DFT results

At the PBE level, trigonal ordered Mg$_{0.25}$Zn$_{0.75}$Se [P3m1] shows a ΔH$_{f}$ of -0.83 eV atom⁻¹.
According to PBE0@PBE, trigonal ordered Ba$_{0.5}$Ca$_{0.5}$Sb$_{2}$O$_{6}$ [P$\bar{3}$1m] has a calculated band gap of 5.43 eV.
According to PBEsol, rhombohedral TaInK$_{4}$Cl$_{12}$ [R$\bar{3}$m] has a cell volume per atom of 28.0 Å3/atom.
According to LDA, InTe [P63/mmc] has a cell volume per atom of 34.2 Å3/atom. Experimentally, InTe (Fm-3m) has a volume of 29.22 Å³/atom (diffraction).
According to PBEsol, Nb3Mo3C2N4 [P-3m1] has an elastic tensor component C$_{33}$ of 739.4 GPa, an elastic tensor component C$_{44}$ of 237.4 GPa, a Poisson's ratio (Voigt–Reuss–Hill average) of 0.243, a longitudinal sound velocity v$_{l}$ (polycrystalline) of 8.491 km/s, a S-wave velocity of the polycrystalline material of 4.945 km/s and a Θ$_{D}$ (elastic) of 746.2 K.
According to RPBE, rhombohedral In$_{2}$Sc$_{2}$YN$_{5}$ [R$\bar{3}$m] has a CBM effective mass of 0.59 m0.
According to SevenNet-l3i5 (machine-learned potential), tetragonal Cu$_{2}$Mn$_{2}$AsBi [P4mm] has a cell volume per atom of 16.8 Å3/atom.
At the PBE level, monoclinic ordered Sn$_{0.5}$Ge$_{1.5}$SiN$_{4}$ [Pm] (ε$_{biax}$ = +0.5% in the (001) plane) shows an energy relative to the unstrained structure of 0.362 meV atom⁻¹ and a mean in-plane stress σ$_{∥}$ (positive = tensile) of 1.375 GPa.
According to PBEsol, hexagonal ordered Na$_{0.75}$Li$_{0.25}$S [P$\bar{6}$m2] (uniaxial strain ∥ [0001]: -3%) has a calculated band gap of 1.24 eV.
At the MACE-MPA-0 (machine-learned potential) level, trigonal GeSi$_{4}$C [P3m1] (ε$_{biax}$ = +2% in the (0001) plane, all other strains zero) shows an energy relative to the unstrained structure of 7.134 meV atom⁻¹ and a mean in-plane stress σ$_{∥}$ (positive = tensile) of 3.175 GPa.
At the PBE level, CO2 [P63/mmc] shows a CBM effective mass of 0.76 m0.
According to LDA, tetragonal GaCuSi [P4/nmm] (ε$_{biax}$ = -3% in the (001) plane) has a density of states within about 0.2 eV of the Fermi energy of 0.254 states/eV per atom and a mean in-plane stress σ$_{∥}$ (positive = tensile) of -1.911 GPa.
According to PBEsol, InGaAl2O6 [R3] has a calculated E$_{g}$ (direct) of 2.855 eV.
At the PBE level, hexagonal Al$_{6}$AgCo [P$\bar{6}$m2] shows a cell volume per atom of 16.1 Å3/atom.
At the PW91 level, orthorhombic Al$_{12}$MoNbTi$_{2}$ [Pmmm] (ε$_{biax}$ = -0.5% in the (100) plane) shows a density of states within about 0.4 eV of the Fermi energy of 0.298 states/eV per atom.
According to WC, trigonal ordered CuIn$_{0.5}$Ga$_{0.5}$O$_{2}$ [P$\bar{3}$m1] has a CBM effective mass of 0.47 m0.
According to PBEsol, orthorhombic TiHfLaKO$_{6}$ [Pmm2] (ε$_{biax}$ = +1.2% in the (100) plane) has a cell volume per atom of 13.0 Å3/atom.
At the RPBE level, trigonal ReMo [P3m1] (4 GPa) shows a calculated band gap of 0.00 eV. Experiment gives ReMo (phase not stated) at ambient pressure a band gap of 0 eV (a metal, no gap).
According to r2SCAN, tetragonal Al$_{2}$Mo [P4/mmm] (ε$_{biax}$ = -1.5% in the (001) plane) has a cell volume per atom of 18.5 Å3/atom.
According to Tersoff (force field), rhombohedral Ge$_{5}$Si$_{9}$ [R3m] has an isotropic shear modulus μ (Hill approximation) of 54.71 GPa, a Hill-averaged Young's modulus of 136.3 GPa, an elastic tensor component C$_{11}$ of 171.9 GPa, an elastic tensor component C$_{12}$ of 53.62 GPa, an elastic tensor component C$_{13}$ of 43.36 GPa and an elastic tensor component C$_{33}$ of 180.1 GPa.
According to PBEsol, half-Heusler NiLuSb (ε$_{biax}$ = +2.4% in the (111) plane) has a cell parameter a of 6.251 Å, a mass per unit volume of 9.676 g/cc, an average nearest-neighbor distance ⟨d$_{NN}$⟩ of 2.644 Å, a smallest first-neighbour distance of nickel of 2.636 Å, a maximum distance from Ni to its first-shell neighbors of 2.730 Å and a strain component in the direction normal to (111) of -1.601 %. Experiment gives unstrained NiLuSb (F-43m) a = 6.226 Å (295 K, powder X-ray diffraction).
According to SevenNet-l3i5 (machine-learned potential), Pd3Ru [Pm-3m] has a bulk modulus B$_{0}$ of 195 GPa.
According to PBE+D3(BJ), trigonal ordered MoS$_{0.5}$Se$_{1.5}$ [P3m1] has a CBM effective mass of 0.55 m0.
At the PBE level, WO3 [Pm-3m] (+1.5% biaxial strain in the (110) plane, other dimensions held) shows an energy relative to the unstrained structure of 10.38 meV atom⁻¹ and a mean in-plane stress σ$_{∥}$ (positive = tensile) of 7.571 GPa.